Formula	Symmetry	Functional	Remark	Result	measured
orthorhombic WTe₂	-	vdW-DF3-opt2	without LO-TO splitting	highest Γ-point phonon frequency 231 cm⁻¹	-
PdH	Fm-3m	B3LYP	-	E_f 0.0 eV atom⁻¹	-
B2 TiCo	Pm3̄m	optB86b-vdW	-	E_f -0.4 eV atom⁻¹	formation enthalpy = -82.6 kJ/mol (298 K, direct synthesis calorimetry)
Li1 O8 W2 Yb1	P2/c	r2SCAN+D3	-	spin moment per Yb atom 0.94 μB	-